hexagonal Cd<sub>2</sub>ZnS<sub>3</sub> in P6<sub>3</sub>mc | DFT-PBEsol (remark: without LO-TO splitting) | maximum zone-center phonon frequency (no LO-TO splitting): 330 cm^-1
L12 Pt<sub>3</sub>Cd | vdW-DF2 | theoretical E<sub>g</sub>: 0.00 eV
orthorhombic laughing gas in Pnma | r2SCAN+D3(BJ) | lowest optical phonon frequency at Γ (imaginary shown as negative): 26.39 cm^-1
tetragonal BaMn<sub>2</sub>As<sub>2</sub>O in P4/mmm | AM05 | average DOS within approximately ±0.4 eV of the Fermi level: 0.579 states/eV per atom | DOS spin polarization near E<sub>F</sub>: -28.73 % | maximum local spin moment: 3.042 Bohr magnetons
hexagonal boron trichloride in P6<sub>3</sub>/m, 1 GPa | PBEsol+D3(BJ) | cell volume per atom: 21.8 Å³ per atom; vs experimental value: BCl3 (P63/m) at ambient pressure: volume = 26.21 Å³/atom (diffraction)
WV2S5Te in Cm, on the lattice of WMo2S5Te | PBEsol+DMFT | long-time d-shell moment in the paramagnet (maximum over sites): 0.536 Bohr magnetons | maximum instantaneous local moment of a d shell: 1.869 Bohr magnetons | mass enhancement m*/m: 1.407
tetragonal LaAu<sub>2</sub>Pb<sub>2</sub> in I4/mmm | MS0 | average DOS within approximately ±0.2 eV of the Fermi level: 0.343 states/eV per atom
orthorhombic ordered NaIn<sub>0.5</sub>Ga<sub>0.5</sub>H<sub>2</sub> in Amm2, uniaxial strain ε = +2.4% along [001] | optB88-vdW | cell volume per atom: 16.5 Å³ per atom
orthorhombic LuTaN<sub>2</sub>O in Pmc2<sub>1</sub> | DFT-HSE06 | theoretical E<sub>g</sub> (direct): 3.120 eV | directional harmonic mean hole mass ⟨1/m<sub>h</sub>*⟩⁻¹: 0.647 mₑ
monoclinic Cu<sub>2</sub>SiS<sub>3</sub>, shear strain of +1.8% between the [010] and [100] directions | DFT-HSE06 | theoretical E<sub>g</sub>: 2.51 eV; vs experimental value: unstrained Cu2SiS3 (Cc): band gap = 2.56 eV (powder)
rhombohedral ordered Sc<sub>0.2</sub>Ga<sub>0.4</sub>Al<sub>0.4</sub>N in R3m, +0.5% equibiaxial strain in (0001) | DFT-HSE06 | cell volume per atom: 11.6 Å³ per atom
AsRbS₂ in Cc, monoclinic, (010) in-plane biaxial strain of -1% | M06-SX | theoretical E<sub>g</sub>: 3.05 eV